DFT results

Compound, Space group, Method, Volume [Å³ per atom], expt.
tetragonal TbPO4, I4_1/amd, rev-vdW-DF2, 12.2, volume 12.18 Å³/atom (diffraction)
orthorhombic EuLiPSe4, Ama2, rev-vdW-DF2, 24.9, -
ferberite (WFeO4), P2/c, RPBE, 12.2, volume 11.26 Å³/atom (diffraction)
α-ZnLiPO4, -, revPBE, 13.0, volume 11.97 Å³/atom (diffraction)
reedmergnerite (NaSi3BO8), -, AM05, 11.7, volume 11.33 Å³/atom (diffraction)
TiCoSn, F-43m, vdW-DF3-opt2, 17.1, volume 17.97 Å³/atom (diffraction)
marcasite-type CrSb2, -, r²SCAN+D4, 23.0, volume 22.59 Å³/atom (diffraction)
monoclinic Sn5Cu6, -, DFT-LDA, 16.8, volume 17.78 Å³/atom (diffraction)